{"formula": "Zn4SSe3", "sg": "Pmm2, orthorhombic", "xc": "GW (G₀W₀@PBE)", "calculated electronic band gap [eV]": 2.5}
{"formula": "Bi2LaAlO6", "sg": "R3, rhombohedral", "xc": "DD-RSH-CAM", "calculated minimum direct energy gap [eV]": 4.689, "median ħω of optical transitions [eV]": 8.122}
{"formula": "VPt2SSe5", "sg": "Cm", "xc": "r2SCAN+D3(BJ)", "remark": "doubtful: it includes the strain energy of another functional's geometry", "enthalpy of formation [eV atom⁻¹]": -0.6}
{"formula": "Co3B", "sg": "I-42m, tetragonal", "xc": "MACE-MPA-0 (machine-learned potential)", "bulk modulus [GPa]": 245}
{"formula": "triclinic tetrathiafulvalene (C6H4S4)", "xc": "HSE06+D3", "lattice parameter a [Å]": 8.057, "unit-cell edge length b [Å]": 8.406, "c-axis length [Å]": 12.84, "volumetric mass density [g/cc]": 1.622, "average nearest-neighbor distance ⟨dNN⟩ [Å]": 1.305, "shortest S–neighbor distance in the first coordination shell [Å]": 1.729, "observed": "a = 8.31, b = 12.78, c = 7.958 Å (100 K, X-ray diffraction, on the paper's own axes)"}
{"formula": "BaCa4Bi2O2", "sg": "Pmm2, orthorhombic", "xc": "PBEsol", "bulk modulus [GPa]": 50}
{"formula": "CoAl6Ge2", "sg": "P-6, hexagonal", "xc": "r2SCAN", "DOS within ~0.2 eV of EF [states/eV per atom]": 0.274}
{"formula": "ZrTiO4", "sg": "I-4m2, tetragonal", "xc": "MACE-MPA-0 (machine-learned potential)", "V/N [Å³/atom]": 13}